Computed values

At the HSE12s level, the (001) surface of BaH4O2Br2 (C2/c) (7.6 Å film) (remark: doubtful: it includes the strain energy of another functional's geometry) shows a surface energy per unit area of 0.15 J m⁻².
According to r2SCAN+D3(BJ), a 2D sheet of Hf1 S1 Te5 Zr2 (Cm, monoclinic) (1 layer) has an average nearest-neighbor distance of 2.774 angstrom, a thickness d from the bottommost to the topmost atom of 3.670 angstrom, a unit-cell parameter a of 3.917 angstrom and a b lattice parameter of 20.44 angstrom.
According to r2SCAN meta-GGA, the (1 0 1) facet of Ba1 Fe2 Si2 (I4/mmm, tetragonal) (15.2 Å film) has a net magnetic moment μ of 0.83 Bohr magnetons per atom.
According to r2SCAN meta-GGA, I at the Te position (I_Te) in Sc2 Se1 Te1 (R3m, rhombohedral) (25% I) has a unit-cell parameter a of 3.902 angstrom, a c of 20.84 angstrom, a mean dopant-site bond length (CN = 6) of 3.129 angstrom and an atomic volume change ΔΩ/Ω0 of 0.983 %.
At the r2SCAN+rVV10 level, Si at the Al position (Si_Al) (site 1 of 3) in Ag5 Al3 (R3m, rhombohedral) (1 in 12) (remark: doubtful) shows a near-Fermi-level density of states (DOS, window half-width ≈ 0.4 eV) of 0.252 states/eV per atom.
At the HSE06 hybrid DFT level, the (0 1 0) facet of Ni2 Si1 (Pmmn, orthorhombic) (5.6 Å film) shows a calculated band gap of 0.00 eV. In the lab, bulk Ni2 Si1 (Pnma) shows a band gap of 0 eV (metallic, no gap).
According to SevenNet-l3i5 (machine-learned potential), Ca4 Ir4 La3 Y1 Zn4 (C2, monoclinic) has an enthalpy of formation of -0.51 eV atom⁻¹.
At the r2SCAN meta-GGA level, Ca2NiWO6 (P21/c) shows a mean atomic volume of 11.4 A^3/atom. Experimentally, Ca2NiWO6 (P21/c) has a volume of 11.50 Å³/atom (diffraction).